DD-RSH-CAM gives C4H20Cl6Ir2O6 (space group P-1) (at 4 GPa) a calculated smallest direct gap of 6.008 eV.

hybrid DFT (HSE06) gives tantalum disulfide (space group P21/c, monoclinic) (remark: doubtful) a calculated band gap of 0.51 eV.

HISS+SOC predicts that Cu9In2Ge (space group P4/mmm) (+2% biaxial strain in the (110) plane) has a volume of 14.0 Å³/atom.

hybrid DFT (HSE06) gives MnSrSb2 (space group P4/nmm, tetragonal) (biaxially strained by +1.5% in the (001) plane, cell otherwise fixed) a net magnetic moment of 0.00 μB/atom.

DFT (r2SCAN) predicts that CaV2O4 (space group Fd-3m) has a volume of 12.0 Å³/atom. When CaV2O4 (Pnma) is measured, the volume is 10.54 Å³/atom (diffraction).

DFT-PBEsol gives GaCr3C2 (space group P63/mmc, hexagonal) a lattice constant a of 2.861 Å, a lattice constant c of 16.98 Å, a density of 6.890 g/cm³, a mean distance to the nearest neighbour of 2.060 Å, a shortest distance from C to its first shell of neighbours of 1.918 Å and a longest distance from C to its first shell of neighbours of 2.040 Å.

hybrid DFT (HSE06) predicts that Sn2Cu3Ni3 (space group Pmmm, orthorhombic) has a formation energy of -0.10 eV/atom.

r2SCAN+D3(BJ) predicts that C5H8Se3 (space group C2/c) has a calculated band gap of 1.91 eV.

PBEsol+D3(BJ) predicts that C20H20AsF6O4S12 (space group P-1, triclinic) (at p = 2 GPa) has a density of states within about 0.4 eV of the Fermi level of 0.067 states/eV per atom.

DFT-PBEsol predicts that sodium hexafluorozirconate (space group P-31m, trigonal) has a lowest optical phonon at the zone centre (negative if imaginary) of 75.99 cm⁻¹, a mean electronic relative permittivity of 2.101, a long-wavelength refractive index (mean over directions) of 1.450 and a birefringence (extraordinary less ordinary index) of 0.006.

rev-vdW-DF2 gives MoFePb2O6 (space group P4/mmm, tetragonal) a net magnetic moment of 0.33 μB/atom.

DFT (r2SCAN) gives RuBiO3 (space group Pm-3m, cubic) a lattice constant a of 3.957 Å, a density of 9.599 g/cm³ and a mean distance to the nearest neighbour of 2.142 Å.

OFR2 predicts that PuGe3 (space group Pm-3m, cubic) (remark: not the ground state) has a volume of 18.5 Å³/atom.

HSE06+BSE predicts that carbon disulfide (space group P42/mnm, tetragonal) (at p = 4.5 GPa) has a binding energy of the lowest direct exciton of 0.995 eV and an energy of the lowest bright exciton of 2.274 eV.

EAM (force field) gives NiCo4 (space group Immm, orthorhombic) a volume of 11.6 Å³/atom.

MACE-MPA-0 (machine-learned potential) gives CoPt2Ni3Si6 (space group P4mm) a volume of 12.7 Å³/atom.

DFT (r2SCAN) predicts that ZnAg2SiS4 (space group Pc, monoclinic) (+3% axial strain in the [010] direction) has a volume of 21.0 Å³/atom.

rVV10 gives hexachlorobenzene (C6Cl6) a mean electron effective mass of 0.72 m_e.

SevenNet-l3i5 (machine-learned potential) gives Sr2Rh4CuSb3 (space group P-4m2) an elastic constant C44 of 28.18 GPa, a Poisson's ratio (Hill average) of 0.394, a longitudinal speed of sound in a polycrystal of 3.893 km/s, a transverse speed of sound in a polycrystal of 1.628 km/s and an elastic Debye temperature of 197.5 K.

PET-OMat-S (machine-learned potential) predicts that ordered LaP0.8Sb0.2 (space group C2/m, monoclinic) ((001)-plane biaxial strain: +1%) has a volume of 29.4 Å³/atom.

DFT-PBEsol predicts that YRuAu (space group Imma) (on the lattice of YRuIr) has a density of states within about 0.2 eV of the Fermi level of 0.788 states/eV per atom.

DFT (r2SCAN) predicts that Fe7Ga (space group I4/mmm) has a net magnetic moment of 2.23 μB/atom.

DFT (r2SCAN) predicts that ordered YZrSe1.5S1.5 (space group Pm, monoclinic) has a calculated band gap of 0.00 eV.

DFT-PBEsol predicts that Nb6C5N (space group P-31m) has a formation energy of -0.69 eV/atom.

DFT-PBEsol gives Pt2Co7Y3 (space group R-3m, rhombohedral) a formation energy of -0.32 eV/atom.

hybrid DFT (HSE06) predicts that MgCaSr2Cl8 (space group Cmmm, orthorhombic) ((100)-plane biaxial strain: +2%) has a calculated band gap of 6.14 eV.

DFT-PBEsol predicts that cubic potassium hexachlorostannate (space group Fm-3m, cubic) ((001)-plane biaxial strain: +1%) has an energy relative to the unstrained cell of 0.056 meV/atom and a mean in-plane stress, positive in tension of 0.205 GPa.

AM05 gives Ni2RhAl3 (space group P3m1) a formation energy of -0.32 eV/atom.

DFT-PBEsol predicts that InMgF5 (space group Immm, orthorhombic) (remark: doubtful) has a mean distance to the nearest neighbour of 1.956 Å and a mean distance from the In site to its 4 nearest neighbours of 2.102 Å.

mBJ gives GaHgCdCuS4 (space group I-4, tetragonal) a calculated smallest direct gap of 0.940 eV.

PET-OMat-S (machine-learned potential) predicts that MnScCsCl6 (space group P312, trigonal) has a shear modulus (Hill average) of 6.44 GPa, a Young's modulus (Hill average) of 16.96 GPa, an elastic constant C11 of 31.58 GPa, an elastic constant C12 of 13.68 GPa, an elastic constant C13 of 9.66 GPa and an elastic constant C33 of 17.36 GPa.

DFT (r2SCAN) predicts that Ba3PSb (space group Pmmn) has an onset of strong absorption (10 per μm) of 1.807 eV, a reflectance at 589 nm of 38.61 %, a refractive index at 589 nm of 3.754, an extinction coefficient at 589 nm of 1.363, a refractive index at 193 nm of 1.144 and an extinction coefficient at 193 nm of 1.748.